Relaxed structures from a DFT study of Si on O's site in BaTiO3 (R3m)

They can include metastable forms and reference structures, such as a clean host or a free molecule. Learned potentials proposed many of the starting structures, and made any amorphous part.

A periodic cell (Ba12O35SiTi12, charge -2), relaxed in HSE06 with forces of up to 0.14 eV/Å left:
60
Lattice="-5.6797 6.5584 -4.6628 2.8399 8.198 4.6628 5.6797 6.5584 -4.6628" pbc="T T T"
Ba -0.026 9.824 -6.967
O 0.123 14.609 -6.996
O -2.814 9.836 -6.937
O 2.839 9.793 -6.888
O -1.36 12.303 -6.898
O 1.43 12.262 -6.926
Ti -0.063 13.174 -5.927
Ti 2.796 8.255 -5.838
O 4.385 8.943 -4.719
O -4.081 8.967 -4.664
Ba -2.815 11.5 -4.674
Ba 2.771 11.496 -4.71
O -2.835 6.522 -4.588
O 2.873 6.517 -4.565
Ba -0.018 6.625 -4.634
O -1.346 9.016 -4.581
O 1.5 9.016 -4.579
O -1.398 13.97 -4.642
O 1.456 13.956 -4.565
O 2.85 16.386 -4.582
O 0.007 11.418 -4.55
O 4.225 13.926 -4.507
Ba 0.08 16.341 -4.508
Ti 5.743 9.784 -3.698
Ti -0.048 9.918 -3.463
Ti 2.791 14.691 -3.501
Ba 2.744 8.119 -2.342
Ba -2.804 8.174 -2.304
O -4.111 10.611 -2.317
O -1.426 10.635 -2.277
Ba -0.085 13.155 -2.339
Ba 5.722 13.24 -2.337
O -1.356 15.589 -2.256
O 1.454 15.612 -2.254
O -1.384 5.777 -2.208
O 1.418 5.778 -2.245
O 0.007 8.159 -2.209
Si 4.304 10.65 -2.216
O 1.271 10.705 -2.21
O -2.817 13.038 -2.221
O 2.713 13.217 -2.211
O 4.323 15.602 -2.208
Ti -0.004 6.48 -1.23
Ti -2.921 11.427 -1.25
Ti -0.017 16.409 -1.185
Ti 2.592 11.593 -1.127
O 0.121 4.893 -0.057
Ba -0.088 9.81 0.036
O 7.041 12.273 0.036
Ba 8.482 14.718 -0.029
O 1.477 7.394 0.107
O -1.392 12.312 0.113
O 2.74 9.832 0.164
O 1.336 12.344 0.197
O 4.21 12.418 0.199
Ti 2.757 8.287 1.102
Ti -0.117 13.143 1.116
Ti 5.615 13.085 1.082
Ba 2.813 11.475 2.331
O 1.445 8.99 2.383

A periodic cell (Ba12O35SiTi12, charge +6), relaxed in DD-RSH-CAM:
60
Lattice="-5.6797 6.5584 -4.6628 2.8399 8.198 4.6628 5.6797 6.5584 -4.6628" pbc="T T T"
Ba 0.062 9.84 -6.974
O 2.808 9.756 -6.917
O 1.267 12.39 -6.912
Ti -0.021 12.989 -5.798
Ba 2.737 11.459 -4.7
O -2.858 6.486 -4.567
O 2.8 6.499 -4.608
O 4.17 9.015 -4.615
O -1.614 9.06 -4.596
O -0.15 11.621 -4.616
O 4.21 13.939 -4.586
O 1.433 14.004 -4.581
O 2.946 16.364 -4.561
O 1.178 9.211 -4.494
O 1.448 18.971 -4.533
Ba 0.46 16.626 -4.409
Ti 5.518 9.808 -3.712
Ti -0.351 9.716 -3.61
Ti 2.91 14.732 -3.632
Ti 3.017 4.997 -3.525
Ba 2.355 7.97 -2.652
Ba 0.003 13.251 -2.362
Ba 0 3.296 -2.33
O 2.808 3.299 -2.257
O 4.166 5.825 -2.266
Ba -3 8.205 -2.321
O -0.175 8.271 -2.321
O -1.331 10.775 -2.263
O 2.832 12.96 -2.27
Ba 5.682 13.094 -2.323
O -2.768 13.186 -2.344
O -1.516 5.735 -2.244
O 1.194 5.793 -2.21
O 1.357 15.65 -2.2
O 4.296 15.558 -2.25
O 5.358 8.44 -2.092
O 4.109 10.45 -2.113
O -4.106 10.791 -2.145
Ti 5.696 16.386 -1.368
Ti -0.21 6.463 -1.261
Ti -2.731 11.51 -1.298
Ti -0.061 16.433 -1.311
Si 4.165 9.091 -1.132
Ti 2.982 11.746 -0.945
O 2.956 9.777 -0.197
O 4.21 7.759 -0.141
Ba 2.762 14.813 -0.061
Ba -0.001 0.023 0
Ba 2.676 4.948 -0.05
Ba -0.046 9.812 -0.011
O 1.432 12.229 0.007
O 1.239 2.491 0.135
O -0.16 4.907 0.093
O 1.458 7.448 0.128
O -1.369 12.341 0.079
O 4.282 12.328 0.068
Ti -0.045 13.149 1.021
Ti 2.682 8.119 1.227
O 1.423 9.056 2.324
O 4.276 9.095 2.397

A periodic cell (Ba12O35SiTi12, charge +5, net moment 1 μB), relaxed in DD-RSH-CAM with forces of up to 0.12 eV/Å left:
60
Lattice="-5.6797 6.5584 -4.6628 2.8399 8.198 4.6628 5.6797 6.5584 -4.6628" pbc="T T T"
Ba 0.065 9.873 -6.975
O -1.338 12.3 -6.964
O -2.736 9.688 -6.877
O 2.8 9.81 -6.896
O 1.44 12.315 -6.903
O 0.076 14.706 -6.888
Ti 0.113 13.204 -5.917
Ba -5.58 6.649 -4.695
Ba -2.729 11.479 -4.706
Ba 2.86 11.528 -4.703
O 1.494 18.859 -4.653
O 2.952 6.495 -4.573
O -1.394 8.927 -4.628
O -4.225 9.044 -4.557
O 1.406 8.981 -4.606
O 4.276 9.073 -4.584
O -0.001 11.354 -4.582
O -1.406 13.954 -4.606
O 2.804 16.365 -4.564
O -2.834 6.51 -4.546
O 1.449 13.897 -4.543
O 4.177 13.961 -4.498
Ba 0.149 16.276 -4.457
Ti 5.688 9.809 -3.804
Ti 0.058 9.764 -3.7
Ti 3.117 5.055 -3.554
Ti 2.863 14.85 -3.608
Ti -2.774 5.102 -3.401
Ba 5.971 13.451 -2.543
Ba -0.003 13.131 -2.381
O -1.414 15.531 -2.358
O -1.426 5.699 -2.282
O 1.468 5.721 -2.327
O -0.014 8.058 -2.285
Ba 2.88 8.142 -2.346
Ba -2.738 8.2 -2.321
O 1.184 10.486 -2.309
O -2.815 13.155 -2.298
O 4.29 15.553 -2.267
O -1.752 10.672 -2.224
O 1.449 15.452 -2.207
O 5.225 10.815 -2.145
O 3.085 12.571 -2.085
Si 4.228 11.724 -1.36
Ti 0.205 6.547 -1.292
Ti 5.7 16.476 -1.323
Ti 0.186 16.416 -1.184
Ti -2.624 11.708 -1.035
Ti 2.062 11.148 -0.938
O 0.076 4.853 0.006
O 1.449 7.343 -0.047
Ba -0.195 9.679 0.018
O 2.792 9.765 0.021
O -1.382 12.314 0.037
Ba 2.926 14.716 -0.001
O 4.531 12.253 0.078
O 1.32 12.311 0.177
Ti 3.045 8.175 1.146
Ba 2.949 11.473 2.297
O 1.402 9.134 2.394

A periodic cell (Ba12O35SiTi12, charge +4), relaxed in DD-RSH-CAM with forces of up to 0.10 eV/Å left:
60
Lattice="-5.6797 6.5584 -4.6628 2.8399 8.198 4.6628 5.6797 6.5584 -4.6628" pbc="T T T"
O 1.463 12.262 -7.125
O -1.4 12.322 -6.972
O -2.803 9.757 -6.897
O 1.403 17.253 -6.876
Ti -0.095 13.271 -5.867
Ba 2.769 11.502 -5.087
O 1.436 13.95 -4.79
O 1.406 8.912 -4.74
O -1.371 8.959 -4.65
O 0.009 11.358 -4.736
Ba -2.775 11.476 -4.713
O -1.331 13.861 -4.667
O 2.864 16.357 -4.682
Ba -5.629 6.537 -4.647
O 2.895 6.605 -4.585
Ba 0.076 16.376 -4.609
Ti 0.049 9.801 -3.801
Ti 2.871 14.699 -3.798
Ti 3.021 5.02 -3.533
Ti 5.929 9.975 -3.351
O 4.081 10.468 -2.832
O 2.841 12.929 -2.717
O 1.449 10.616 -2.614
Ba -2.763 8.212 -2.437
Ba 0.031 13.097 -2.427
Ba 5.682 13.072 -2.361
O 4.243 15.433 -2.395
O 1.412 15.528 -2.35
Ba 2.841 18.032 -2.437
O -1.365 5.723 -2.35
O 0.045 8.114 -2.298
Ba 2.771 8.137 -2.259
O 5.591 8.215 -2.305
O -1.455 10.684 -2.299
Si 2.841 11.368 -2.277
O -2.796 13.064 -2.273
O 1.41 5.754 -2.215
O -1.351 15.551 -2.208
O 5.782 17.783 -2.179
Ba 0.068 3.243 -1.886
Ti 5.472 16.207 -1.383
Ti 0.103 16.339 -1.368
Ti 0.005 6.537 -1.35
Ti -2.648 11.477 -1.22
O -1.441 7.412 -0.074
Ba 0.001 9.779 -0.107
Ti 2.878 11.449 0.003
O -1.396 12.266 -0.015
O 0.046 14.701 0.002
Ba 2.834 14.756 -0.036
O 0.039 4.847 0.088
O 1.499 7.395 0.148
O 1.324 12.285 0.129
O 7.07 12.361 0.095
O 1.268 2.456 0.174
O 2.914 9.693 0.249
O 4.368 12.381 0.207
Ti -0.076 13.268 1.038
Ti 2.718 8.083 1.296
O 1.438 8.898 2.461

A periodic cell (Ba12O35SiTi12, charge +3, net moment 1 μB), relaxed in DD-RSH-CAM with forces of up to 0.19 eV/Å left:
60
Lattice="-5.6797 6.5584 -4.6628 2.8399 8.198 4.6628 5.6797 6.5584 -4.6628" pbc="T T T"
O 2.817 9.812 -6.966
Ba -0.017 9.855 -6.929
O 1.446 12.338 -6.933
O -2.829 9.804 -6.799
O -1.346 12.389 -6.808
Ti -2.84 8.202 -5.806
Ti -0.135 13.06 -5.645
O 4.239 9.011 -4.784
O 2.862 6.482 -4.567
Ba 5.634 6.557 -4.642
O -4.152 8.943 -4.574
O 1.354 9.075 -4.577
Ba -2.805 11.504 -4.611
O 0 11.534 -4.564
Ba 2.76 11.533 -4.635
O 4.238 13.993 -4.614
O -2.839 6.51 -4.514
O -1.373 9.07 -4.508
O -1.415 13.893 -4.478
O 1.474 13.958 -4.503
O 2.827 16.361 -4.518
O 1.412 18.866 -4.497
Ba 0.136 16.353 -4.125
Ti 0.011 9.738 -3.554
Ti 2.911 14.762 -3.597
Ti -2.943 5.106 -3.393
Ba 2.751 8.121 -2.376
Ba 5.703 13.2 -2.356
O -1.429 5.779 -2.312
O 1.342 5.807 -2.291
O -0.011 8.238 -2.285
Ba -2.9 8.294 -2.258
O 4.296 15.582 -2.263
O 1.544 10.644 -2.242
O 6.746 10.626 -2.204
O -1.56 10.72 -2.176
O 2.966 12.967 -2.247
O -2.909 13.07 -2.174
Ba 0.001 13.142 -2.247
O -1.352 15.598 -2.143
O 1.426 15.574 -2.123
O 5.53 8.348 -1.975
Si 5.267 9.955 -2.044
Ti 5.688 16.438 -1.377
Ti -0.032 6.569 -1.348
Ti -2.71 11.619 -1.067
Ti 2.683 11.555 -1.122
O -0.045 5.046 -0.105
Ba 2.858 14.761 -0.052
Ba -0.022 9.854 -0.038
O 1.479 12.263 0
O 1.5 7.42 0.064
O 2.913 9.769 0.088
O -1.448 12.334 0.079
O 4.345 12.265 0.085
Ti 0.032 3.338 0.376
Ti 5.675 13.11 1.031
Ti 2.785 8.215 1.062
Ba 2.85 11.479 2.103
O 1.384 9.047 2.344

A periodic cell (Ba12O35SiTi12, charge +2), relaxed in DD-RSH-CAM with forces of up to 0.20 eV/Å left:
60
Lattice="-5.6797 6.5584 -4.6628 2.8399 8.198 4.6628 5.6797 6.5584 -4.6628" pbc="T T T"
Ba -0.041 9.826 -6.952
O 1.425 12.333 -6.919
O -2.82 9.775 -6.821
O -1.343 12.418 -6.809
Ti -2.864 8.194 -5.825
Ti -0.086 12.987 -5.628
O 4.112 8.994 -4.782
O 2.84 6.507 -4.588
Ba 5.618 6.528 -4.624
O -4.062 8.962 -4.562
O 1.346 9.05 -4.593
O -0.008 11.516 -4.571
Ba 2.799 11.507 -4.647
O 1.436 13.945 -4.566
O 4.225 13.952 -4.599
O -2.848 6.478 -4.523
O -1.356 9.044 -4.523
O -1.383 13.929 -4.535
O 2.824 16.331 -4.493
O 1.427 18.94 -4.431
Ba 0.087 16.313 -4.202
Ti 2.873 14.762 -3.582
Ti -3.002 5.025 -3.464
Ti 0.018 9.671 -3.546
Ba 5.68 13.248 -2.379
O -1.408 5.772 -2.305
O 1.379 5.821 -2.297
O -0.016 8.237 -2.283
Ba 2.805 8.154 -2.343
Ba -2.926 8.257 -2.269
O 5.531 8.623 -2.349
O 2.936 12.97 -2.253
O 4.262 15.556 -2.27
O 5.625 17.997 -2.312
O 1.552 10.637 -2.247
O -1.607 10.718 -2.174
O -2.899 13.094 -2.187
Ba -0.023 13.109 -2.244
O 1.422 15.518 -2.159
Si 5.259 10.274 -2.116
O -1.384 15.584 -2.146
O 6.862 10.795 -1.91
Ti 5.658 16.419 -1.37
Ti -0.044 6.498 -1.327
Ti 2.705 11.543 -1.141
Ti -2.847 11.591 -1.143
O 0.028 4.92 -0.192
Ba 2.833 4.92 0.021
Ba -0.052 9.849 -0.048
O 1.446 12.257 0.021
Ba 2.827 14.737 -0.043
O 1.497 7.397 0.083
O 2.874 9.756 0.112
O -1.45 12.336 0.097
O 4.318 12.316 0.13
Ti -0.032 3.174 0.409
Ti 5.647 13.152 1.048
Ti 2.782 8.208 1.065
Ba 2.829 11.478 2.105
O 1.367 9.036 2.343

A periodic cell (Ba12O35SiTi12, charge +1, net moment 1 μB), relaxed in DD-RSH-CAM with forces of up to 0.26 eV/Å left:
60
Lattice="-5.6797 6.5584 -4.6628 2.8399 8.198 4.6628 5.6797 6.5584 -4.6628" pbc="T T T"
Ba -0.004 9.807 -6.962
O -2.792 9.799 -6.854
O 2.787 9.784 -6.893
O -1.331 12.396 -6.859
O 1.385 12.412 -6.904
Ti -0.056 12.941 -5.67
O 4.337 9.008 -4.804
Ba -2.812 11.474 -4.665
Ba 2.792 11.474 -4.681
O 2.869 6.505 -4.571
O -4.099 8.928 -4.581
O 0.007 11.51 -4.61
O -1.396 13.946 -4.569
O 4.23 13.924 -4.55
O 1.447 13.959 -4.559
O 1.405 18.86 -4.567
O -2.824 6.5 -4.543
O -1.339 9.047 -4.526
O 1.399 9.049 -4.523
O 2.861 16.312 -4.525
Ba 0.14 16.346 -4.371
Ti 2.869 14.741 -3.575
Ti -2.944 4.99 -3.536
Ti -0.026 9.697 -3.459
Ba 5.723 13.171 -2.368
O 1.377 5.793 -2.28
Ba 2.718 8.051 -2.344
Ba -2.874 8.231 -2.291
O -0.032 8.208 -2.258
O 5.3 8.876 -2.251
O -4.078 10.754 -2.286
Ba -0.052 13.143 -2.282
O -1.405 5.771 -2.244
Si 4.514 10.39 -2.152
O -1.396 10.699 -2.233
O 1.372 10.679 -2.196
O 2.861 12.97 -2.21
O -2.805 13.131 -2.209
O -1.346 15.61 -2.207
O 1.444 15.551 -2.187
O 4.289 15.556 -2.227
Ti -0.036 6.464 -1.286
Ti -2.848 11.512 -1.292
Ti 5.684 16.403 -1.299
Ti -0.013 16.396 -1.208
Ti 2.562 11.531 -1.124
O 0.075 4.929 -0.133
Ba -0.068 9.82 0.014
Ba 8.483 14.71 -0.004
Ba 2.842 14.754 -0.021
O 1.49 7.385 0.089
O 1.372 12.292 0.141
O 2.778 9.778 0.155
O 4.299 12.348 0.169
O -1.387 12.354 0.153
Ti 0.04 3.26 0.677
Ti 5.66 13.103 1.035
Ti 2.793 8.206 1.066
Ba 2.841 11.457 2.205
O 1.369 9.004 2.386
